- GaAl2P3 (space group P3m1): GGA-PBEsol theoretical density 2.945 g/cm^3, average nearest-neighbour interatomic distance 2.363 Å, lattice parameter a 3.861 Å, length of lattice vector c 9.458 Å, average distance from the P site to its 4 nearest neighbors 2.365 Å
- SrCa3S4 (space group Pm-3m): GGA-PBEsol theoretical density 2.970 g/cm^3, average nearest-neighbour interatomic distance 2.864 Å, lattice parameter a 5.727 Å, average distance between Sr and its 6 nearest neighbours 2.864 Å, average distance between Ca and its 6 nearest neighbours 2.864 Å
- CdHgSe2 (space group P3m1): GGA-PBEsol theoretical density 6.823 g/cm^3, average nearest-neighbour interatomic distance 2.647 Å, lattice parameter a 4.329 Å, length of lattice vector c 7.062 Å, average distance from the Hg site to its 4 nearest neighbors 2.657 Å
- CaMg3O4 (space group Pm-3m): GGA-PBEsol theoretical density 3.448 g/cm^3, average nearest-neighbour interatomic distance 2.200 Å, lattice parameter a 4.401 Å, average distance between Ca and its 6 nearest neighbours 2.200 Å, average distance between Mg and its 6 nearest neighbours 2.200 Å
- CuAlO2 (space group R-3m): GGA-PBEsol theoretical density 5.518 g/cm^3, average nearest-neighbour interatomic distance 2.016 Å, lattice parameter a 2.807 Å, length of lattice vector c 16.21 Å, average distance from the Cu site to its 6 nearest neighbors 2.350 Å [observed: density 5.104 g/cm³ (rhombohedral, X-ray), a = 2.863, c = 16.979 Å (diffraction)]
- tetragonal CrB: GGA-PBEsol theoretical density 6.418 g/cm^3, average nearest-neighbour interatomic distance 1.953 Å, lattice parameter a 2.892 Å, length of lattice vector c 15.54 Å, average distance from the Cr site to its 7 nearest neighbors 2.166 Å [observed: density 6200 kg/m³ (tetragonal), a = 2.94, c = 15.72 Å (MoB type (low-temperature modification))]
- ScCo2Si2 (space group I4/mmm): GGA-PBEsol theoretical density 5.486 g/cm^3, average nearest-neighbour interatomic distance 2.352 Å, lattice parameter a 3.731 Å, length of lattice vector c 9.525 Å, average distance from the Sc site to its 16 nearest neighbors 2.958 Å
- TiP2 (space group P6/mmm): GGA-PBEsol theoretical density 4.321 g/cm^3, average nearest-neighbour interatomic distance 2.497 Å, lattice parameter a 4.085 Å, length of lattice vector c 2.920 Å, average distance from the P site to its 3 nearest neighbors 2.358 Å [observed: TiP2 (phase not stated): density 4.272 g/cm³ (X-ray)]
- HfAl2 (space group P6/mmm): GGA-PBEsol theoretical density 7.450 g/cm^3, average nearest-neighbour interatomic distance 2.691 Å, lattice parameter a 4.415 Å, length of lattice vector c 3.069 Å, average distance from the Al site to its 3 nearest neighbors 2.549 Å [observed: HfAl2 (P63/mmc): density 7.532 g/cm³ (X-ray)]
- LiAg2Si (space group Fm-3m): GGA-PBEsol theoretical density 7.085 g/cm^3, average nearest-neighbour interatomic distance 2.673 Å, lattice parameter a 6.172 Å, average distance from the Ag site to its 8 nearest neighbors 2.673 Å
- ScAu4 (space group I4/m): GGA-PBEsol theoretical density 16.07 g/cm^3, average nearest-neighbour interatomic distance 2.868 Å, lattice parameter a 6.529 Å, length of lattice vector c 4.037 Å, average distance from the Au site to its 12 nearest neighbors 2.900 Å
- K3P (space group Fm-3m): GGA-PBEsol theoretical density 2.029 g/cm^3, average nearest-neighbour interatomic distance 3.403 Å, lattice parameter a 7.859 Å, average distance from the P site to its 8 nearest neighbors 3.403 Å
- Ti2PtAl (space group I4/mmm): GGA-PBEsol theoretical density 8.684 g/cm^3, average nearest-neighbour interatomic distance 2.710 Å, lattice parameter a 3.832 Å, length of lattice vector c 8.274 Å, average distance from the Pt site to its 12 nearest neighbors 2.783 Å
- AgAl3 (space group I4/mmm): GGA-PBEsol theoretical density 4.767 g/cm^3, average nearest-neighbour interatomic distance 2.854 Å, lattice parameter a 4.038 Å, length of lattice vector c 8.067 Å, average distance from the Ag site to its 12 nearest neighbors 2.854 Å
- TaW3 (space group Fm-3m): GGA-PBEsol theoretical density 18.90 g/cm^3, average nearest-neighbour interatomic distance 2.755 Å, lattice parameter a 6.362 Å, average distance between W and its 8 nearest neighbours 2.755 Å, average distance between Ta and its 8 nearest neighbours 2.755 Å
- NbGa3 (space group I4/mmm): GGA-PBEsol theoretical density 8.128 g/cm^3, average nearest-neighbour interatomic distance 2.668 Å, lattice parameter a 3.772 Å, length of lattice vector c 8.673 Å, average distance from the Ga site to its 12 nearest neighbors 2.805 Å [observed: a = 3.793, c = 8.705 Å (293 K, diffraction)]
- TiCl2 (space group Fm-3m): GGA-PBEsol theoretical density 3.445 g/cm^3, average nearest-neighbour interatomic distance 2.649 Å, lattice parameter a 6.118 Å, average distance from the Cl site to its 4 nearest neighbors 2.649 Å [observed: TiCl2 (P-3m1): density 3.13 g/cm³ (298 K)]
- YAg2Cd (space group Fm-3m): GGA-PBEsol theoretical density 8.568 g/cm^3, average nearest-neighbour interatomic distance 2.972 Å, lattice parameter a 6.864 Å, average distance from the Y site to its 8 nearest neighbors 2.972 Å
- WNbC2 (space group P-6m2): GGA-PBEsol theoretical density 11.59 g/cm^3, average nearest-neighbour interatomic distance 2.204 Å, lattice parameter a 2.956 Å, length of lattice vector c 5.696 Å, average distance from the W site to its 6 nearest neighbors 2.184 Å
- NiAgRu2 (space group P4/mmm): GGA-PBEsol theoretical density 11.41 g/cm^3, average nearest-neighbour interatomic distance 2.582 Å, lattice parameter a 3.652 Å, length of lattice vector c 4.023 Å, average distance from the Ru site to its 12 nearest neighbors 2.672 Å
- zinc blende GaSb, -1% biaxial strain in the (110) plane: GGA-PBEsol theoretical density 5.653 g/cm^3, average nearest-neighbour interatomic distance 2.628 Å, shortest Ga–X distance (X in the first shell) 2.628 Å, longest Ga–neighbour distance in the first coordination sphere 2.640 Å, strain perpendicular to the (110) plane 0.590 % [observed: unstrained GaSb (zincblende, F-43m): density 5610 kg/m³ (298 K)]
- SrCaGa8 (space group Cmmm): GGA-PBEsol theoretical density 5.668 g/cm^3, average nearest-neighbour interatomic distance 2.685 Å, lattice parameter a 6.150 Å, cell length b 10.60 Å, length of lattice vector c 6.163 Å, average distance between Sr and its 16 nearest neighbours 3.374 Å
- TaMo2 (space group P-3m1): GGA-PBEsol theoretical density 12.91 g/cm^3, average nearest-neighbour interatomic distance 2.732 Å, lattice parameter a 4.466 Å, length of lattice vector c 2.777 Å, average distance from the Ta site to its 8 nearest neighbors 2.755 Å
- TaTiSi (space group P3m1): GGA-PBEsol theoretical density 8.778 g/cm^3, average nearest-neighbour interatomic distance 2.685 Å, lattice parameter a 2.949 Å, length of lattice vector c 6.453 Å, average distance from the Ti site to its 6 nearest neighbors 2.768 Å